Experimentally, C18H4Cl4N4S4 (P-1) at ambient pressure has a volume of 13.47 Å³/atom (93 K, diffraction). When C18H4Cl4N4S4 [P-1] (at 0.5 GPa) is calculated with PET-MAD-S 1.6+D3(BJ) (machine-learned potential), the volume is 13.1 A^3/atom.
We ran DFT (PBEsol) on Sc3NiGa2Al3 [P-62m] and found that its mean density of states in a window of roughly ±0.2 eV centred on EF is 0.307 states/eV per atom.
We ran HSE06@PBE on In5Ga3Se8 [P3m1] (+2% uniaxial strain along [11-20]) and found that its computed direct gap Eg,dir is 0.949 eV.
We ran PET-OMat-S (machine-learned potential) on Rh2BiAsS2 [P21] and found that its lowest optical phonon frequency at Γ (imaginary shown as negative) is 87.83 1/cm.
We ran r2SCAN+D3(BJ) on BaAsTe2F [C2/m] (remark: doubtful: the gap is so narrow that the bands may be inverted) and found that its hole conductivity effective mass (directional harmonic mean) is 1.087 mₑ.
When Ta3Co5 [Cmmm] is calculated with DFT (PBEsol), the E_form is -0.20 eV/atom.
When La3YIn4 [P4/mmm] is calculated with PET-OMat-S (machine-learned potential), the volume is 29.9 A^3/atom.
We ran hybrid DFT (HSE06) on Au7AgCuSn3 [Imm2] (-1.2% uniaxial strain along [010]) and found that its mean density of states in a window of roughly ±0.4 eV centred on EF is 0.273 states/eV per atom.
We ran revTPSS on Au2In2Sb [P3m1] and found that its mean density of states in a window of roughly ±0.2 eV centred on EF is 0.402 states/eV per atom.
Experiment gives RbCo2Se2 (I4/mmm) an ordered moment of 0.59 μB (single crystal, for Co, SQUID-VSM magnetisation). We ran DFT (r2SCAN) on RbCo2Se2 [I4/mmm] (remark: doubtful: it relaxed to a cell whose proportions differ from the given one's by over 8%) and found that its mean density of states in a window of roughly ±0.2 eV centred on EF is 0.531 states/eV per atom, its spin polarization near EF is -65.83 %, its largest on-site spin moment is 2.231 μB and its mL (most magnetic element) is 0.096 μB.
We ran PET-OMat-S (machine-learned potential) on Ag7Cu [Fmmm] and found that its E_form is 0.04 eV/atom.
When C7H4NiO2S7 [C2/c] (at 4 GPa) is calculated with DSH, the computed direct gap Eg,dir is 0.835 eV.